Simulation summary

- Ir₂NiPtSi₄ [Pm], uniaxial strain ε = +4.5% along [001]: SevenNet-0 (machine-learned potential) cell volume per atom 14 Å³/atom
- beta-N₄Si₃ [P6₃/m]: GFN1-xTB (tight binding) cell volume per atom 11 Å³/atom [expt.: volume = 10.39 Å³/atom (150 K, diffraction)]
- KNaNbO₆Ta [Pmmm]: HSE06@PBE calculated E_g 3.7 eV
- SnMgO2 [P4mm]: PBE+D3(BJ) length of lattice vector a 3.865 angstrom, c 4.573 angstrom, ρ 4.254 g/cm^3, mean nearest-neighbour distance 2.056 angstrom
- SSeZn₂ [P4̄m2], (001) biaxial strain, ε = +2.25%: PET-OMat-S (machine-learned potential) cell volume per atom 22 Å³/atom
- VGe2Sb [R3m], +1.6% biaxial strain in the (0001) plane: DFT-r2SCAN DOS near E_F (about ±0.2 eV) 0.730 states/eV per atom, mean carrier speed at the Fermi energy 2.502 10⁵ m/s
- Mn₄S₂SeTe [P6̄m2]: MACE-MPA-0 (machine-learned potential) (remark: not the ground state) elastic modulus C44 24.43 GPa, Poisson's ratio (Voigt–Reuss–Hill average) 0.241, speed of sound (longitudinal, polycrystalline) 3.571 km s⁻¹, transverse elastic wave velocity in the polycrystal 2.085 km s⁻¹, elastic-constant Debye temperature T_D 256.5 K
- AlMo₂SnTi₄ [R3̄m]: vdW-DF-C09 enthalpy of formation -0.3 eV atom⁻¹